Simulation summary

| Compound | Symmetry | System | experiment | Theory | Remark | Result |
|---|---|---|---|---|---|---|
| Sr2Au | Pnnm | - | - | BLYP | doubtful: it includes the strain energy of another functional's geometry | ΔEf -0.77 eV/atom |
| Cu2CdGeSe2Te2 | No. 5 | Pb incorporated on the Ge sublattice, on 1 of 4 sublattice sites | - | r2SCAN+rVV10 | - | computed maximum bandgap in the neighbourhood of the Fermi energy 0.244 eV; computed energy of the lowest unoccupied state relative to the highest occupied state 0.000 eV |
| melilite-type Ba2CuGe2O7 (100) surface | - | film thickness 12.7 Å | - | DFT-r2SCAN | - | computed E_gap 0.34 eV |
| Rb2TiBr6 | Fm-3m | Sb substituting for Ti, 1 in 4 | - | N12 | - | M_tot per cell 0.997 Bohr magnetons; largest local spin magnetic moment μ_spin 0.143 Bohr magnetons |
| EuZn2Sn2 | P4/nmm | neutral Eu-on-Zn antisite (5-fold site), 30-atom cell | - | DFT-r2SCAN | - | mean density of states in a window of roughly ±0.4 eV centred on EF 0.749 states/eV per atom; spin polarisation near the Fermi level 68.70 %; M_tot per cell 48.64 Bohr magnetons; largest local spin magnetic moment μ_spin 6.977 Bohr magnetons |
| paramelaconite (Cu4O3) | - | Cl incorporated on the O sublattice (site 1 of 2), on 1 of 12 sublattice sites | - | PBEsol+DMFT | - | max. long-lived d moment (PM state) 0.761 Bohr magnetons; highest instantaneous on-site magnetic moment of the d electrons 0.940 Bohr magnetons |
| PtPd2Ni5 | No. 25 | neutral Ni monovacancy (site 4 of 5), supercell of 32 atoms | - | DFT-PBEsol | - | mean density of states in a window of roughly ±0.4 eV centred on EF 1.486 states/eV per atom; spin polarisation near the Fermi level -51.71 %; M_tot per cell 17.26 Bohr magnetons; largest local spin magnetic moment μ_spin 0.801 Bohr magnetons |
| Rb3PoH | No. 166 | I incorporated on the Po sublattice, on 1 of 7 sublattice sites | - | DFT-r2SCAN | doubtful: the k-mesh, or the interpolation on it, may be too coarse | a 8.079 Å; unit-cell edge length c 9.893 Å; mean distance between the dopant and its 12 nearest neighbours 4.152 Å; relative change in mean atomic volume 1.355 % |
| NaBa3SbO6 | R-3c | neutral Na-on-Sb antisite, 44-atom cell, from the pure elements | - | DFT-PBEsol | - | E_form 8.57 eV |
| CaCu2Ga3 | No. 191 | Au incorporated on the Cu sublattice, on 1 of 12 sublattice sites | - | DFT-r2SCAN | - | a 5.333 Å; unit-cell edge length c 4.083 Å; mean distance between the dopant and its 6 nearest neighbours 2.638 Å; relative change in mean atomic volume 1.395 % |
| NiAl7 | No. 225 | - | - | BEEF-vdW | doubtful | mean density of states in a window of roughly ±0.4 eV centred on EF 0.465 states/eV per atom |
| Mo4Cr3 | P6/mmm | neutral Mo vacancy (14-fold site), 28-atom cell | - | DFT (LDA) | - | mean density of states in a window of roughly ±0.4 eV centred on EF 1.048 states/eV per atom |
| MnPtCuAl (110) surface | No. 216 | film thickness 10.6 Å | - | mBEEF | - | vacuum work function 4.74 eV |
| HfZr2TiN4 (11-20) surface | No. 156 | film thickness 7.7 Å | - | rev-vdW-DF2 | - | mean density of states in a window of roughly ±0.2 eV centred on EF 0.520 states/eV per atom |
| Cu3AsS4 | No. 215 | Pb incorporated on the Cu sublattice, on 1 of 12 sublattice sites | - | DFT-r2SCAN | - | mean density of states in a window of roughly ±0.4 eV centred on EF 0.373 states/eV per atom |
| Ga8N5P3 | No. 156 | C incorporated on the N sublattice (site 1 of 5), on 1 of 15 sublattice sites | - | DFT-r2SCAN | - | substitutional energy 1.69 eV |
| HfMoS2TeSe | No. 44 | - | - | DFT (LDA) | doubtful: it includes the strain energy of another functional's geometry | ΔEf -0.91 eV/atom |
| D022 TaNi3 | I4/mmm | (100) surface, 3.6 Å film | - | DFT-HSE06 | - | computed E_gap 0.00 eV |
| In5GaP4Sb2 | No. 8 | - | - | GW (G0W0@r2SCAN) | - | computed E_gap 0.48 eV |
| SnSb2Te4 | No. 166 | Cr incorporated on the Sb sublattice, on 1 of 8 sublattice sites | - | DFT-HSE06 | - | computed maximum bandgap in the neighbourhood of the Fermi energy 0.349 eV; computed energy of the lowest unoccupied state relative to the highest occupied state 0.349 eV; M_tot per cell 3 Bohr magnetons; largest local spin magnetic moment μ_spin 3.550 Bohr magnetons |
| Sc2GaAl2N5 | R3m | Cd substituting for Al (site 2 of 2), 1 in 8 | - | r2SCAN+rVV10 | - | M_tot per cell 1 Bohr magnetons; largest local spin magnetic moment μ_spin 0.118 Bohr magnetons |
| MoRh2Zn (110) surface | No. 123 | film thickness 3.9 Å | - | DFT-PBEsol | - | vacuum work function 4.76 eV |
| CoSn | P63/mmc | (10-10) surface, 13.3 Å film | bulk CoSn (P6/mmm): band gap = 0 eV (metallic, no gap) | DFT-PBEsol | - | computed E_gap 0.00 eV |
| Bi2Ti4O11 | No. 2 | Se incorporated on the O sublattice (site 5 of 6), on 1 of 22 sublattice sites | - | r2SCAN+D3(BJ) | - | substitutional energy 5.27 eV |